We ran r2SCAN+U, at 300 K with vibrations on tetragonal calcium tungstate and found that its volume at 300 K with vibrations by r2SCAN+U is 13.18 Å³ per atom. In experiments on it, the volume is 13.04 Å³/atom (298 K, diffraction).

We ran r2SCAN+rVV10 on rhombohedral In₂SeTe₂ (space group R3̄m, No. 166) and found that its shear modulus is 13 GPa and its Young's modulus is 35 GPa.